Calculated properties

SevenNet-l3i5+D3(BJ) (machine-learned potential) run on rhombohedral KYF2I2 [R3m] finished: volume = 27.3 Å³/atom
LDA run on orthorhombic tantalum sulfide Ta2S5 [Pbam] finished: volume = 23.7 Å³/atom
PBE run on trigonal ordered Cd0.5Zn0.5Te [P3m1], -0.75% [11-20] uniaxial strain finished: volume = 32.7 Å³/atom
SevenNet-l3i5+D3(BJ) (machine-learned potential) run on orthorhombic MgZnSi2O6 [Pmc2_1] finished: volume = 8.3 Å³/atom
PBE run on monoclinic Ga2AlP2Sb [Cm] finished: volume = 23.6 Å³/atom
SevenNet-l3i5 (machine-learned potential) run on tetragonal neodymium monoantimonide (NdSb) [I4/mmm] finished: volume = 32.8 Å³/atom; vs experiment: NdSb (Fm-3m): volume = 31.82 Å³/atom (diffraction)
rVV10 run on rhombohedral Si2C3 [R-3m] finished: volume = 10.2 Å³/atom
PBE+D3(BJ) run on Mo4Se7S [Cm] finished: volume = 19.4 Å³/atom
MACE-MPA-0 (machine-learned potential) run on ScNbO4 [Pmc21] finished: volume = 11.5 Å³/atom
MACE-MPA-0 (machine-learned potential) run on trigonal mercury zinc oxide HgZn2O3 [P3m1] finished: volume = 14.2 Å³/atom
PBE+D4 run on monoclinic ordered Mg0.6Zn0.4O [C2/m], under biaxial strain of -0.8% in the (001) plane finished: volume = 9.7 Å³/atom
PET-OMat-S (machine-learned potential) run on GeSiO4 [F-43m], at 5 GPa finished: volume = 18.5 Å³/atom